Calculated properties

Within PET-MAD-S 1.6+D3(BJ) (machine-learned potential), polonium(IV) oxide (PoO2) (space group Fm-3m) (+3% biaxial strain in the (001) plane) (remark: without LO-TO splitting) is found to have a maximum zone-center phonon frequency (no LO-TO splitting) of 473 cm⁻¹.
Al1 Cu1 Ti1 Zn1 (space group Pmmm) (on the lattice of TiAuZnAl) was studied in LDA (remark: without LO-TO splitting), where its maximum zone-center phonon frequency (no LO-TO splitting) equals 333 cm⁻¹.
Within vdW-DF2, CsRbAg2S2 (space group P4mm) (remark: without LO-TO splitting) is found to have a maximum zone-center phonon frequency (no LO-TO splitting) of 181 cm⁻¹.
Within r2SCAN, Ga3AsSb2 (space group P63mc) (remark: without LO-TO splitting) is found to have a maximum zone-center phonon frequency (no LO-TO splitting) of 251 cm⁻¹.
RbBiIn2I6 (space group R3) was studied in HISS (remark: without LO-TO splitting), where its maximum zone-center phonon frequency (no LO-TO splitting) equals 111 cm⁻¹.
InAl6Sb3As4 (space group C2/m) (at 4 GPa) was studied in r2SCAN (remark: without LO-TO splitting), where its maximum zone-center phonon frequency (no LO-TO splitting) equals 291 cm⁻¹.
ordered In0.75Ga0.25P0.25Sb0.75 (space group Pm) was studied in r2SCAN (remark: without LO-TO splitting), where its maximum zone-center phonon frequency (no LO-TO splitting) equals 284 cm⁻¹.
Within r2SCAN, Co1 H6 La1 (space group R-3m) (remark: without LO-TO splitting) is found to have a maximum zone-center phonon frequency (no LO-TO splitting) of 1975 cm⁻¹.
Within rVV10, 2Ha-tantalum(IV) selenide (-1.6% uniaxial strain along [1-100]) (remark: without LO-TO splitting) is found to have a maximum zone-center phonon frequency (no LO-TO splitting) of 252 cm⁻¹.
Within r²SCAN+D3(BJ), ordered Cs0.5K0.5AgO2 (space group C2) (-3% biaxial strain in the (001) plane) (remark: without LO-TO splitting) is found to have a maximum zone-center phonon frequency (no LO-TO splitting) of 600 cm⁻¹.
Within LDA, chromium disilicide (CrSi2) (space group I4/mmm) (remark: without LO-TO splitting) is found to have a maximum zone-center phonon frequency (no LO-TO splitting) of 501 cm⁻¹. As measured, CrSi2 (P6222) has a highest zone-centre phonon of 456 cm⁻¹ (the highest Raman-active mode, at 295 K, by Raman spectroscopy, on a single crystal).
wurtzite InP (space group P63mc) (-2.4% uniaxial strain along [11-20], other dimensions held) was studied in MACE-MPA-0 (machine-learned potential) (remark: without LO-TO splitting), where its maximum zone-center phonon frequency (no LO-TO splitting) equals 325 cm⁻¹. In the lab, InP (F-43m) shows a highest zone-centre phonon of 304 cm⁻¹ (at room temperature, by Raman scattering, on a single crystal).
Ge5 Si1 W3 (space group C2) (+3.6% shear strain between [001] and [010]) was studied in PET-MAD-S 1.6 (machine-learned potential) (remark: without LO-TO splitting), where its maximum zone-center phonon frequency (no LO-TO splitting) equals 355 cm⁻¹.
Ba4BiTeSBr (space group I-4m2) was studied in MACE-MPA-0 (machine-learned potential) (remark: without LO-TO splitting), where its maximum zone-center phonon frequency (no LO-TO splitting) equals 158 cm⁻¹.
Co1 Mn2 Sn1 (space group F-43m) was studied in HSE06 (remark: without LO-TO splitting), where its maximum zone-center phonon frequency (no LO-TO splitting) equals 241 cm⁻¹.
ordered In0.25Al0.75As0.5Sb0.5 (space group R3m) (at 3 GPa) was studied in r2SCAN (remark: without LO-TO splitting), where its maximum zone-center phonon frequency (no LO-TO splitting) equals 385 cm⁻¹.
Within PET-MAD-S 1.6 (machine-learned potential), platinous sulfide (PtS) (space group P42/m) (-4.5% uniaxial strain along [110], other dimensions held) (remark: without LO-TO splitting) is found to have a maximum zone-center phonon frequency (no LO-TO splitting) of 468 cm⁻¹.
Within PET-OMAD-S (machine-learned potential), hcp elemental barium (remark: without LO-TO splitting) is found to have a maximum zone-center phonon frequency (no LO-TO splitting) of 68 cm⁻¹.
Al2 Ir6 Zn3 Zr1 (space group Immm) (-0.75% biaxial strain in the (100) plane) was studied in r2SCAN (remark: without LO-TO splitting), where its maximum zone-center phonon frequency (no LO-TO splitting) equals 342 cm⁻¹.
Within r²SCAN+rVV10, tin dibromide (SnBr2) (space group C2/m) (remark: without LO-TO splitting) is found to have a maximum zone-center phonon frequency (no LO-TO splitting) of 166 cm⁻¹.
Within MACE-MPA-0 (machine-learned potential), I1 O4 Y3 (space group P4/mmm) (remark: without LO-TO splitting) is found to have a maximum zone-center phonon frequency (no LO-TO splitting) of 543 cm⁻¹.
TiRuIrGa (space group F-43m) was studied in PET-OMAD-S (machine-learned potential) (remark: without LO-TO splitting), where its maximum zone-center phonon frequency (no LO-TO splitting) equals 242 cm⁻¹.
Within r2SCAN, YScAl2N4 (space group P4mm) (remark: without LO-TO splitting) is found to have a maximum zone-center phonon frequency (no LO-TO splitting) of 832 cm⁻¹.
InGa3AlSb5 (space group R3m) (+1% biaxial strain in the (0001) plane) was studied in PBEsol (remark: without LO-TO splitting), where its maximum zone-center phonon frequency (no LO-TO splitting) equals 312 cm⁻¹.